Calculated properties

Nb7SeS [C2/m]
functional: r2SCAN
formation energy from the elements: -0.46 eV atom⁻¹

rhombohedral Ag₂BiNbO₆ (silver bismuth niobium oxide) [R3, rhombohedral]
functional: r2SCAN
modulus of rigidity: 16 GPa
E: 45 GPa

tetragonal Cu₂InBSe₄ [I4̄, tetragonal]
functional: r²SCANh
magnetic moment: 0.00 Bohr magnetons per atom

trigonal Ca₅ZnFe₆Te₆O₃₆ [P3, trigonal]
functional: r²SCAN+U
calculated density: 4.83 g cm⁻³
energy relative to competing phases: 67 meV/atom

triclinic FeGa₇(BAs₄O₁₆)(AsO₄)₅ [P1, triclinic], neutral vacant O site (Va_O)
functional: r²SCAN+U
change in net magnetic moment per vacancy: 0.00 Bohr magnetons

trigonal Gd₂RuO₆ (gadolinium ruthenium oxide) [P3̄, trigonal], (0001)-oriented surface
functional: r2SCAN
surface energy: 0.86 J/m²

monoclinic BaCaTiO₄ (barium calcium titanium oxide) [P2₁/c, monoclinic]
functional: HSE06
calculated VBM–CBM gap: 5.90 eV

Mg11Zn4InS16 [I4/mmm], (100) surface
functional: r2SCAN
surface energy: 0.39 J/m²

monoclinic Ca₂MgSc₂HfO₈ [P2₁/c, monoclinic]
functional: r2SCAN
average volume per atom: 11.7 Å³ per atom

LuV2O6 [P-1]
functional: HSE06
formation energy from the elements: -2.85 eV atom⁻¹

orthorhombic Ba₆Ti₄Nb₄O₁₉ (barium titanium niobium oxide) [Fmm2, orthorhombic]
functional: r2SCAN
calculated density: 6.19 g cm⁻³
energy relative to competing phases: 32 meV/atom
atomization energy per atom: 6.48 eV atom⁻¹
N(E_F): 0.07 per eV per atom

rhombohedral Hf₆Pt₇Ge₃As₄ [R3, rhombohedral]
functional: PBEsol
calculated direct gap E_g^dir: 0.22 eV

ZrN [P63/mmc]
functional: PBEsol
average volume per atom: 11.8 Å³ per atom
measured: ZrN (Fm-3m): volume = 11.99 Å³/atom (diffraction)

triclinic Sr₂₃CePoTe₇O₄₈ [P1̄, triclinic]
functional: r²SCANh
magnetic moment: 0.00 Bohr magnetons per atom

triclinic Ti₈C₇ (titanium carbide) [P1̄, triclinic]
functional: r2SCAN
particle elongation (Gibbs–Wulff construction): 1.01
flatness of the minimum-surface-energy crystal shape: 1.01
dominant facet family's share of the equilibrium crystal shape (ECS) area: 33 %
average surface energy γ_avg of the Wulff particle: 1.97 J/m²
E_f of a 5 nm nanoparticle: -0.791 eV atom⁻¹
ECS sphericity: 0.81

K4SnSe4 [P-421c]
functional: r²SCAN+rVV10
magnetic moment: 0.00 Bohr magnetons per atom

Ru2TaIn [Fm-3m]
functional: r²SCAN+rVV10
modulus of rigidity: 128 GPa
E: 327 GPa

monoclinic Cs₁₀LiBiCu₄Nb₄Te₂₀ [C2, monoclinic]
functional: HSE06
calculated direct gap E_g^dir: 0.75 eV
calculated fundamental gap including spin–orbit effects: 0.67 eV

tetragonal ThSbF [I4₁md, tetragonal]
functional: r²SCAN+rVV10
modulus of rigidity: 53 GPa
E: 136 GPa

TaNi6Be [Fm-3m], (331) surface
functional: r2SCAN
surface energy: 2.62 J/m²

monoclinic Ba₂HfS₅ (barium hafnium sulfide) [P2, monoclinic]
functional: r²SCAN+rVV10
magnetic moment: 0.00 Bohr magnetons per atom

alpha-manganese(II) sulfate
functional: r²SCAN+U
magnetic moment: 0.00 Bohr magnetons per atom

trigonal SnSbSe₂S₂ [P3̄m1, trigonal]
functional: r²SCAN+rVV10
formation energy from the elements: -0.34 eV atom⁻¹

orthorhombic Ca₂BiRu₂O₇ (calcium bismuth ruthenium oxide) [Cmc2₁, orthorhombic], (100)-oriented surface
functional: RPBE
DFT-RPBE adsorption energy E_ads of H: -0.61 eV
*OH adsorption energy ΔE from RPBE: -0.07 eV
RPBE adsorption energy difference ΔE_H − ΔE_OH: -0.54 eV